Simulation summary

When a $\mathrm{O_{P}}$ center (site 3 of 3) in In$_4$P$_2$AsSb (Pmm2) (substituted fraction x = 1/8) is calculated with vdW-DF2 (remark: doubtful), the net spin moment of the cell is 0.001 μB and the largest spin moment on one atom is 0.000 μB. When a 2D form of AsP is calculated with PBEsol, the ionization energy is 5.66 eV. When a $\mathrm{V_{Mg}}^{0}$ center (site 2 of 3) in Cd$_3$Mg$_3$S$_2$Se$_4$ (Cm) (cell size N$_{atoms}$ = 36) is calculated with TASK, the net spin moment of the cell is 1.998 μB and the largest spin moment on one atom is 0.291 μB. We ran TASK on a $\mathrm{Rh_{Ge}}$ center in rutile GeO$_2$ (P4$_2$/mnm) (substituted fraction x = 1/8) (remark: doubtful: differences from other cells or methods may come from unequal k-meshes, smearings or other settings) and found that its largest spin moment on one atom is 0.651 μB. When the (101) surface of WGe2 (I4/mmm) (6.1 Å film) is calculated with LDA, the density of states within about 0.2 eV of the Fermi level is 0.658 states/eV per atom. We ran r²SCAN on the (100) facet of CsPb$_2$F$_5$ (cesium lead fluoride) (I4/mmm) (11.8 Å thin film) (remark: doubtful: the cell's symmetry or starting geometry may have kept it from a lower structure) and found that its ionization energy is 5.21 eV. When V$_2$MoSi$_2$ (vanadium molybdenum silicide) (P4/mbm) is calculated with PBEsol, the volume is 13.2 Å³/atom. When a $\mathrm{V_{Ti}}^{0}$ center in Ti-Ta-Cr compound TiTaCr$_4$ (F$\bar{4}$3m) (vs. pure elements, 24 atoms/cell) is calculated with LDA (remark: doubtful: it includes the strain energy of another functional's geometry), the defect formation energy is 5.27 eV. When Mg2In2La2PtLi (P1) is calculated with r²SCAN, the volume is 23.9 Å³/atom. When a (11$\bar{2}$0) slab of Mg-Ir-Zn compound MgIr$_2$Zn$_6$ (~7 Å thick ({10-10} of the parent hexagonal lattice)) is calculated with HISS+SOC (remark: doubtful), the density of states within about 0.2 eV of the Fermi level is 0.276 states/eV per atom. When the (100) facet of baryte (BaSO$_4$) (4.4 Å thin film) is calculated with r²SCAN, the surface energy is 0.45 J/m2. When the Nb-Ir-Co compound Nb$_2$IrCo$_3$ (R$\bar{3}$m) is calculated with PBEsol, the volume is 13.1 Å³/atom. When the (100) facet of MgMnCu$_2$S$_4$ (magnesium manganese copper sulfide) (I$\bar{4}$2m) (13.3 Å thin film) is calculated with r²SCAN, the surface energy is 0.75 J/m2. We ran r²SCAN on a $\mathrm{Cu_{Mg}}$ center (next to 2 S and 2 Te) in Zn$_3$Mg$_3$S$_2$Te$_4$ (P1) (substituted fraction x = 1/9) and found that its substitution energy is 2.77 eV. We ran SOGGA on KInCl$_3$ (potassium indium chloride) (R$\bar{3}$) and found that its elastic constant C13 is 13.98 GPa, its elastic constant C33 is 20.36 GPa, its elastic constant C44 is 6.75 GPa and its Poisson's ratio (Hill average) is 0.363. When the (110) facet of IrGaGe$_2$ (iridium gallium germanide) (Cmcm) (3.6 Å thin film) is calculated with r²SCAN (remark: doubtful), the density of states within about 0.2 eV of the Fermi level is 0.317 states/eV per atom. When the (100) facet of BaGa$_2$Si$_2$ (barium gallium silicide) (Cmcm) (4.3 Å thin film) is calculated with LDA (remark: doubtful), the density of states within about 0.2 eV of the Fermi level is 0.575 states/eV per atom. We ran PET-OMat-S (machine-learned potential) on the (010) surface of PdAuAg4 (C2/m) (6.1 Å film) and found that its surface energy is 0.94 J/m2. When the La-Cu-Ga compound LaCuGa (P31m) is calculated with PBEsol, the density of states within about 0.4 eV of the Fermi level is 0.566 states/eV per atom. We ran MACE-MPA-0 (machine-learned potential) on Cu$_3$NiSe$_4$ (copper nickel selenide) (P$\bar{4}$3m) and found that its volume is 21.7 Å³/atom. We ran HSE06 on AgBC$_4$P$_2$N$_2$ (Cmm2) and found that its energy of formation is 0.60 eV/atom. When Bi$_2$La$_8$As$_3$PTe$_2$ (C2/m) is calculated with PET-OMAD-S (machine-learned potential), the bulk modulus is 61 GPa. When the (110) facet of Nb-Ru-Al compound Nb$_2$Ru$_3$Al (P4/mmm) (8.7 Å thin film) is calculated with BEEF-vdW (remark: doubtful: it includes the strain energy of another functional's geometry), the surface energy is 2.11 J/m2. When the Fe-Co-Pt compound FeCo$_4$Pt (P6/mmm) is calculated with EAM (force field), the elastic constant C44 is 32.41 GPa, the Poisson's ratio (Hill average) is 0.363, the longitudinal speed of sound in a polycrystal is 5.009 km/s, the transverse speed of sound in a polycrystal is 2.320 km/s and the elastic Debye temperature is 344.2 K. When the (010) facet of BaN$_6$ (barium nitride) (P2$_1$/m) (4.3 Å thin film) is calculated with PBEsol, the surface energy is 0.23 J/m2. When MgZn$_3$S$_4$ (magnesium zinc sulfide) (Cm) is calculated with RS-DDH, the calculated widest gap near the Fermi level is 3.937 eV and the calculated gap between filled and empty levels is 3.937 eV. As measured, Zn0.75Mg0.25S (alloy, P63mc) has a band gap of 3.95 eV (film, 300 K, optical transmission). We ran PET-OMat-S+D3(BJ) (machine-learned potential) on MoWS$_2$Se$_2$ (Pmc2$_1$) and found that its volume is 18.8 Å³/atom. We ran r²SCAN on a $\mathrm{P_{Te}}$ center (next to 1 Cd and 3 Hg) in HgCd$_3$S$_2$Te$_2$ (R3m) (substituted fraction x = 1/8) (remark: doubtful: the moment doesn't fit the electron count, so bands are partly filled on this k-mesh) and found that its net spin moment of the cell is 0.554 μB and its largest spin moment on one atom is 0.062 μB. When Ca substituting for Mo in A15 Mo3Si (Pm-3n) (1 in 24) is calculated with HSE06, the substitution energy is 3.34 eV. We ran PET-OMat-S (machine-learned potential) on AlIn$_4$P$_4$As (I$\bar{4}$m2) and found that its lowest optical phonon at the zone centre (negative if imaginary) is 49.21 cm⁻¹. When In substituting for Zn in Ca2Mg3Zn (R-3m) (1 in 4) is calculated with mBEEF, the density of states within about 0.4 eV of the Fermi level is 0.596 states/eV per atom. When Ni$_4$TiZrHfAs$_2$P$_2$ (Pm) is calculated with SevenNet-0 (machine-learned potential), the transverse speed of sound in a polycrystal is 2.541 km/s and the elastic Debye temperature is 344.3 K.